Simulation summary

At the DFT-PBE level, K2AgBi [Cmcm] shows a B_0 of 16 GPa.
At the EAM (force field) level, Pt3Au [Pm-3m] shows a B_0 of 173 GPa.
At the PET-OMAD-S+D3(BJ) (machine-learned potential) level, ordered Zn0.75Cd0.25S [P-43m] shows a B_0 of 77 GPa.
At the MACE-MPA-0 (machine-learned potential) level, Nb2MnSi6 [C222] shows a B_0 of 185 GPa.
At the DFT-PBEsol level, ScGa2AlN4 [P2/m] shows a B_0 of 230 GPa.
At the SevenNet-l3i5 (machine-learned potential) level, W3GeSi5 [Fmm2] shows a B_0 of 222 GPa.
Experimentally, NaH (Fm-3m) has a bulk modulus of 19.4 GPa (powder, high-pressure X-ray diffraction). According to PW91, NaH [Fm-3m] has a B_0 of 23 GPa.
At the PET-OMat-S (machine-learned potential) level, ZnSiPAs [Cc] shows a B_0 of 76 GPa.
At the PET-OMat-S (machine-learned potential) level, Ag5AuIn2 [C222] shows a B_0 of 80 GPa.
According to PET-OMat-S (machine-learned potential), Al6As3PSb2 [C2] has a B_0 of 62 GPa.
According to PET-MAD-S 1.6 (machine-learned potential), GaBP2 [P3m1] has a B_0 of 112 GPa.
At the DFT-PBE level, ScHfRu2 [P4/mmm] shows a B_0 of 168 GPa.